First-principles data

Ti5Si3C in P63/mcm, vanadium at the Ti position (8-fold site), 1-in-20 replacement by DFT-PBEsol → a 7.398 angstrom, length of lattice vector c 5.088 angstrom, ⟨dNN⟩ (dopant site, 8-fold coordination) 2.532 angstrom, relative change in mean atomic volume -0.805 %
Ga2CO in P3m1 by DFT-PBE → a 3.336 angstrom, length of lattice vector c 5.310 angstrom, crystal density 5.432 g/cc, mean nearest-neighbour distance 1.990 angstrom, smallest interatomic separation 1.956 angstrom
HfZrTiN3 in I4mm, O substituting for N (next to 4 Hf, 1 Ti and 1 Zr), 16.7% O by DFT-PBE → a 3.170 angstrom, length of lattice vector c 13.50 angstrom, ⟨dNN⟩ (dopant site, 6-fold coordination) 2.294 angstrom, relative change in mean atomic volume 0.258 %
ordered MnGa0.5Al0.5 in Pmmm by DFT-PBE → a 2.728 angstrom, lattice parameter b 3.589 angstrom, length of lattice vector c 5.438 angstrom, crystal density 6.443 g/cc, mean nearest-neighbour distance 2.631 angstrom, smallest interatomic separation 2.630 angstrom
YSc2N3 in Pmmm by DFT-PBEsol → a 3.254 angstrom, lattice parameter b 4.616 angstrom, length of lattice vector c 9.783 angstrom
NaAgSc2Te4 in P4/mmm, Br substituting for Te (next to 2 Ag and 4 Sc), 1 in 16 by DFT-r2SCAN → a 5.993 angstrom, length of lattice vector c 5.925 angstrom, ⟨dNN⟩ (dopant site, 6-fold coordination) 3.091 angstrom, relative change in mean atomic volume -0.094 %
chalcopyrite copper aluminium disulphide in I-42d, I at the S position (I_{S}), 1-in-16 replacement by DFT-PBE → a 5.393 angstrom, length of lattice vector c 10.68 angstrom, ⟨dNN⟩ (dopant site, 4-fold coordination) 2.996 angstrom, relative change in mean atomic volume 3.385 %
GeBiSb3Te7 in P3m1, Sn at the Ge position (Sn_{Ge}), 1-in-4 replacement by rVV10 → a 4.411 angstrom, length of lattice vector c 24.04 angstrom, ⟨dNN⟩ (dopant site, 6-fold coordination) 3.161 angstrom, relative change in mean atomic volume 0.692 %
AgS in C2/c by DFT-PBEsol → a 6.054 angstrom, lattice parameter b 4.228 angstrom, length of lattice vector c 6.200 angstrom, crystal density 6.114 g/cc, mean nearest-neighbour distance 2.412 angstrom, lattice angle β of the conventional cell 106.7 °
Hf4CN3 in C2/m by DFT-r2SCAN → a 10.65 angstrom, lattice parameter b 3.212 angstrom, length of lattice vector c 5.566 angstrom, crystal density 13.59 g/cc, mean nearest-neighbour distance 2.255 angstrom, lattice angle β of the conventional cell 99.96 °
Al6P4AsSb in Cm by DFT-PBEsol → a 14.73 angstrom, lattice parameter b 3.964 angstrom, length of lattice vector c 9.462 angstrom
ZrPtSi in Pnma by DFT-PBEsol → a 6.578 angstrom, lattice parameter b 3.891 angstrom, length of lattice vector c 7.534 angstrom; vs measured: a = 6.597, b = 3.902, c = 7.54 Å (295 K, diffraction, on the paper's own axes)
WMo2S2Se4, 2D sheet by DFT-PBE → a 3.278 angstrom, lattice parameter b 17.00 angstrom, separation of the outermost nuclei along the surface normal 3.370 angstrom
ordered Sc0.6In0.4N in C2/m, Cd at the In position (Cd_{In}), dopant: Cd, 25% by DFT-PBE → a 10.27 angstrom, lattice parameter b 4.585 angstrom, length of lattice vector c 7.305 angstrom, ⟨dNN⟩ (dopant site, 6-fold coordination) 2.398 angstrom, relative change in mean atomic volume 0.488 %
CdHg2Te3 in Cm, Bi substituting for Cd, 1 in 5 by DFT-PBEsol → a 8.027 angstrom, lattice parameter b 13.87 angstrom, length of lattice vector c 4.657 angstrom, ⟨dNN⟩ (dopant site, 4-fold coordination) 3.028 angstrom, relative change in mean atomic volume 2.370 %
B2 cobalt monosilicide, Pt at the Co position (Pt_{Co}), dopant: Pt, 25% by DFT-PBEsol → a 2.848 angstrom, ⟨dNN⟩ (dopant site, 8-fold coordination) 2.466 angstrom, relative change in mean atomic volume 10.70 %